First-principles data

When KSbCuO3 (Imm2) is calculated with PBE, the near-Fermi-level density of states (DOS, window half-width ≈ 0.2 eV) is 0.214 states/eV per atom.
When tetragonal Fe1 Ru1 (P4/mmm, #123) (ε_[100] = +0.5%, uniaxial) is calculated with PBE+D2 (remark: doubtful), the near-Fermi-level density of states (DOS, window half-width ≈ 0.2 eV) is 1.334 states/eV per atom, the avg. Fermi velocity v_F is 4.477 10⁵ m/s, the strain energy is 0.431 meV per atom and the σ_uniaxial (tensile > 0) is 2.494 GPa.
When zinc-blende ZnS (F-43m, #216) is calculated with CHGNet 0.3.0 (machine-learned potential), the v_L (polycrystal) is 4.387 km/s, the v_t (polycrystal) is 1.982 km/s and the Debye temperature from elastic constants is 244.3 K. In the lab, it shows a longitudinal speed of sound of 5.38 km/s (sphalerite, isotropic polycrystalline average), a transverse speed of sound of 2.56 km/s (sphalerite, mean value for mineral) and a Debye temperature of 300 K (zincblende, 300 K).
We ran PBE on monoclinic Cd1 Ga4 O8 Zn1 (C2/m, #12) and found that its computed lowest direct bandgap is 0.754 eV.
We ran LDA on orthorhombic Ge1 Hf1 O4 (Cmmm, #65) ((001) biaxial strain, ε = +2%) and found that its cell volume per atom is 11.0 Å³/atom. Experimentally, unstrained Ge1 Hf1 O4 (I41/a) has a volume of 10.34 Å³/atom (diffraction).
When trigonal Re2 Se1 Te3 (P3m1, #156) is calculated with LDA (remark: doubtful: it includes the strain energy of another functional's geometry), the E_f is 0.15 eV/atom.
We ran PBE+rVV10L on orthorhombic Ge7 Si1 (Pmm2, #25) (remark: doubtful: it includes the strain energy of another functional's geometry) and found that its E_f is 0.01 eV/atom.
We ran PBE on tetragonal C1 N1 Nb1 Ta1 (P4/mmm, #123) and found that its E_f is -0.79 eV/atom.
We ran PBEsol on Ru5Co3Al8 (Pmmm) (+3.38% shear strain between [010] and [001]) and found that its mean NN distance is 2.491 Å, its distance from ruthenium to the closest atom in its first coordination shell is 2.516 Å and its maximum first-shell bond length around ruthenium is 2.962 Å.
When trigonal C1 Ge2 Pb1 Si2 (P3m1, #156) is calculated with RPBE, the near-Fermi-level density of states (DOS, window half-width ≈ 0.2 eV) is 0.271 states/eV per atom.
We ran PBE on tetragonal Ba2 Nb1 O6 Zr1 (P4/mmm, #123) (-4.5% [001] uniaxial strain, lateral dimensions fixed) and found that its mean NN distance is 2.198 Å, its distance from oxygen to the closest atom in its first coordination shell is 1.952 Å and its maximum first-shell bond length around oxygen is 2.085 Å.
We ran PW91 on rhombohedral Ba1 F6 Ge1 (R-3m, #166) ((0001) biaxial strain, ε = +0.8%) and found that its computed energy band gap is 5.54 eV.